Simulation summary

Within rVV10, VSe₂ (space group R-3m) (lattice parameters set to TaSe₂ values) is found to have a mean density of states in a window of roughly ±0.2 eV centred on E_F of 0.616 states/eV per atom, a ⟨v_F⟩ of 1.403 10⁵ m/s, a near-E_F spin polarization of 71.03 % and a highest spin moment of any atom of 1.160 μB.
Within HSE06, ordered Cs₀.₅Rb₀.₅CaBi (space group P4mm) is found to have an average electron effective mass of 0.17 m0.
Within r2SCAN, Ag₂LaGeSi (space group I4mm) ((001)-plane biaxial strain: +1.2%) is found to have a cell parameter a of 4.388 Å, a unit-cell parameter c of 10.70 Å, a volumetric mass density of 7.340 g/cm³, an average nearest-neighbour interatomic distance of 2.657 Å, a smallest first-neighbour distance of germanium of 2.393 Å and a maximum first-shell Ge–neighbour separation r_max of 2.697 Å.
Within HSE06, In₂CaO₄ (space group Cmcm) ((100)-plane biaxial strain: +1.5%) is found to have a cell parameter a of 3.174 Å, a lattice constant b of 10.72 Å, a unit-cell parameter c of 10.61 Å, a volumetric mass density of 6.140 g/cm³, an average nearest-neighbour interatomic distance of 2.186 Å and a smallest first-neighbour distance of calcium of 2.303 Å.
Within PBEsol, Cu2Sb-type MnGeAl (space group P4/nmm) is found to have a V/N of 14.3 Å³/atom. Experimentally, it has a volume of 15.15 Å³/atom (diffraction).
MgZn4S3Te2 (space group I-4m2) was studied in vdW-DF3-opt1, where its V/N equals 23.4 Å³/atom.
Within PET-MAD-S 1.6 (machine-learned potential), RhTa (space group Cmcm) is found to have a bulk modulus B of 226 GPa.
Ca₂O₂Cl₃ (space group C2/m) was studied in MACE-MPA-0 (machine-learned potential) (remark: doubtful: it relaxed to a cell whose proportions differ from the given one's by over 8%), where its Hill shear modulus equals 10.85 GPa, its VRH-averaged elastic modulus E equals 28.35 GPa, its ν_H equals 0.307, its v_L (polycrystal) equals 4.110 km s⁻¹, its polycrystalline transverse sound velocity equals 2.169 km s⁻¹ and its Debye temperature Θ_D from the average sound velocity equals 255.8 K.
Within LDA, LiNaSe (space group R-3m) is found to have a V/N of 19.4 Å³/atom.
AuSc₂O₂ (space group I4/mmm) was studied in PBEsol, where its in-plane ρλ product equals 13.84 10⁻¹⁶ Ω m², its ρ_0λ along c equals 1028 10⁻¹⁶ Ω m², its ν_H equals 0.314, its v_L (polycrystal) equals 4.905 km s⁻¹, its polycrystalline transverse sound velocity equals 2.552 km s⁻¹ and its Debye temperature Θ_D from the average sound velocity equals 350.1 K.
Within PBEsol, RuCrZrTi (space group P4mm) is found to have a lowest optical-branch frequency at the BZ center (negative for an imaginary mode) of 139.2 cm⁻¹.
Within PBEsol, ordered In₀.₅Al₀.₅S (space group C2) is found to have a V/N of 25.4 Å³/atom.